Simulation summary

We ran PET-OMat-S (machine-learned potential) on Zr2CrB2 (space group P4/mbm) ((001)-plane biaxial strain: +2%) (remark: not the ground state) and found that its V/N is 13.5 Å³ per atom.
When ZrSi3O8 (space group Cmmm) is calculated with r²SCAN, the V/N is 9.0 Å³ per atom.
When TiTaWVC2 (space group Pm) (+1.5% strain applied along the [100] axis) is calculated with r²SCAN, the V/N is 12.6 Å³ per atom.
We ran PET-OMat-S (machine-learned potential) on PbSnSSe (space group Pmm2) ((001)-plane biaxial strain: -1.5%) and found that its V/N is 27.8 Å³ per atom.
When unstrained InPS4 (I-4) is measured, the volume is 23.87 Å³/atom (diffraction). When InPS4 (space group I-4) (+3% uniaxial strain along [100]) is calculated with PBE, the V/N is 26.5 Å³ per atom.
When CuNi2O3 (space group Cmmm) is calculated with MACE-MPA-0 (machine-learned potential), the V/N is 9.5 Å³ per atom.
We ran PBEsol on TiBi2AlO6 (space group R-3) ((0001)-plane biaxial strain: +1.2%) and found that its V/N is 11.6 Å³ per atom.
As measured, unstrained CdSe (P63mc) has a volume of 28.05 Å³/atom (diffraction). When wurtzite cadmium(II) selenide ((0001)-plane biaxial strain: +1.5%) is calculated with r²SCAN, the V/N is 29.3 Å³ per atom.